Computed values

Compound & Space group & Case & Theory & Remark & Result & experimental value \\
\hline
tetragonal intermetallic HfAuAg(1 0 0) slab & P4/nmm & slab thickness = 6.9 Å & DFT (r2SCAN) & - & surface energy 1.7 J/m² & - \\
orthorhombic Ca₂HFBrCl & I2₁2₁2₁ & - & SevenNet-0+D3(BJ) (machine-learned potential) & doubtful: it relaxed to a cell whose proportions differ from the given one's by over 8% & ΔH_f -2.4 eV per atom & - \\
tetragonal Hg₂Zn₃S₄Se(1 0 0) slab & I4̄m2 & slab thickness = 3.9 Å & DFT (PBEsol) & - & CBM depth below vacuum 3.9 eV & - \\
BiF2Cl & Cmcm & (001) surface, 10.8 Å film & DFT (r2SCAN) & - & surface energy 0.3 J/m² & - \\
monoclinic indium niobate (InNbO₄) & C2/m & (0 0 1) surface plane, slab thickness = 13.3 Å & DFT (r2SCAN) & - & surface energy 1.0 J/m² & - \\
CaCu2Zn3 & P6/mmm & Y substituting for Ca, 1 in 6 & DFT (r2SCAN) & - & lattice parameter along the a axis 5.178 Å; c-axis lattice parameter 4.129 Å; average nearest-neighbor distance at the 18-coordinate dopant site 3.189 Å; ΔV_atom/V_atom -0.417 % & - \\
trigonal Cd₇HgS₆Te₂ & P3m1 & As replacing S (AsS) (site 1 of 6), site fraction 1/18 & SevenNet-0+D3(BJ) (machine-learned potential) & - & substitution energy 1.8 eV & - \\
orthorhombic strontium palladium nickel germanide Sr₂PdNi₃Ge₄ & C222 & - & hybrid DFT (HSE06) & - & electronic DOS in a window of about ±0.4 eV centered on the Fermi energy 0.407 states/eV per atom & - \\
Ba3PtAs4 & C2/m & Pd substituting for Pt, 1 in 5 & DFT (r2SCAN) & - & substitution energy 0.2 eV & - \\
rhombohedral tin diselenide (SnSe₂) & R3̄m & free-standing 2D crystal, 5L & MS-PBEl & - & ionisation energy 6.1 eV & - \\
tetragonal Sr₂CuGaO₃S & P4/nmm & - & DD-r²SCANH & - & calculated widest gap in the density of states around E_F 2.751 eV; calculated HOMO-LUMO energy gap ΔE_HL 2.751 eV & band gap 2.43 eV (powder, diffuse reflectance) \\
CaNi2Cu4 & I4/mmm & (100) surface, 9.3 Å film & HSE12 & - & calculated E_g 0.0 eV & - \\